Task: estimate the PET-MAD-S 1.6 (machine-learned potential) result for Ca3Li2Al [P4/mmm].
Answer: atomic volume 29.5 Å3/atom

Task: estimate the DFT-PBEsol result for Fe2CrCSn [P4/mmm, #123] (-1.5% uniaxial strain along [001]).
Answer: net magnetic moment μ 0.62 Bohr magnetons per atom

When unstrained PbS (Fm-3m) is measured, the highest zone-centre phonon is 65.04 cm⁻¹ (300 K, zone-centre TO phonon).
Q: What does DFT-PBEsol give for galena (PbS) [Fm-3m] (+1% uniaxial strain along [110]) (remark: without LO-TO splitting)?
A: The highest-frequency Γ mode without LO–TO splitting is 69 1/cm.

Q: What does DFT-PBEsol give for ZrIr7 [Fm-3m, #225]?
A: The electrical resistivity at 300 K is 8.6 micro-ohm cm.

Q: What does DFT-r2SCAN give for CdHfSb [P4/nmm, #129]?
A: The minimum optical phonon frequency ω_min at the Γ point (imaginary modes negative) is 69.93 1/cm.

Q: What does MACE-MPA-0 (machine-learned potential) give for Ba2Y2LiAg3 [I4mm, #107] (-1% uniaxial strain along [001])?
A: The atomic volume is 29.4 Å3/atom.

Q: What does DFT-PBEsol give for Sc2AuIn [P4/mmm]?
A: The basal-plane ρλ is 16.28 10⁻¹⁶ Ω m², the product of resistivity and electron mean free path along the c direction is 10.98 10⁻¹⁶ Ω m², the VRH Poisson's ratio is 0.316, the v_L (polycrystal) is 4.176 km/s, the transverse acoustic velocity v_T in polycrystalline form is 2.166 km/s and the θ_D from elastic constants is 264.6 K.

Q: What does DFT-PBEsol give for InAl4P5 [I-4, #82] (remark: without LO-TO splitting)?
A: The highest-frequency Γ mode without LO–TO splitting is 436 1/cm.

Q: What does DFT-r2SCAN give for BaLaIr2Ge6 [Amm2] (on the lattice of BaSrIr2Ge6)?
A: The DOS within ~0.2 eV of E_F is 0.318 states/eV per atom.

Task: estimate the DFT-PBEsol result for KCd2BO3BrCl [R3, #146].
Answer: second-order elastic constant C13 14.73 GPa, second-order elastic constant C33 21.36 GPa, second-order elastic constant C44 4.06 GPa, VRH Poisson's ratio 0.339, v_L (polycrystal) 3.255 km/s and transverse acoustic velocity v_T in polycrystalline form 1.605 km/s

Task: estimate the DFT-HSE06 result for Mg2RuGa3 [R-3m, #166] (-3% biaxial strain in the (0001) plane, other dimensions held).
Answer: minimum optical phonon frequency ω_min at the Γ point (imaginary modes negative) 56.66 1/cm

Task: estimate the DFT-PBEsol result for Ta2CO [P3m1].
Answer: θ_D from elastic constants 321.5 K

Task: estimate the DFT-r2SCAN result for ScRhZn4 [F-43m, #216] (+2.4% uniaxial strain along [001]).
Answer: energy relative to the unstrained structure 5.387 meV/atom and σ_uniaxial (tensile > 0) 4.948 GPa

Measurements on unstrained MgSiO3 (R-3) find a volume of 8.75 Å³/atom (diffraction).
Task: estimate the SOGGA result for akimotoite (MgSiO3) [R-3] (+4.5% uniaxial strain along [0001]).
Answer: atomic volume 9.1 Å3/atom

Q: What does PET-OMAD-S (machine-learned potential) give for InAl4As4Sb [Imm2, #44]?
A: The G_VRH is 30.81 GPa, the Hill-averaged Young's modulus is 78.96 GPa, the VRH Poisson's ratio is 0.281, the Vickers hardness (empirical model) is 4.652 GPa, the v_L (polycrystal) is 4.873 km/s and the transverse acoustic velocity v_T in polycrystalline form is 2.688 km/s.

Task: estimate the DFT (LDA) result for PtTiNb2S8 [P3m1, #156] (+2.4% biaxial strain in the (0001) plane).
Answer: DOS within ~0.4 eV of E_F 0.433 states/eV per atom, energy relative to the unstrained structure 11.99 meV/atom and ⟨σ_∥⟩ (tension positive) 4.478 GPa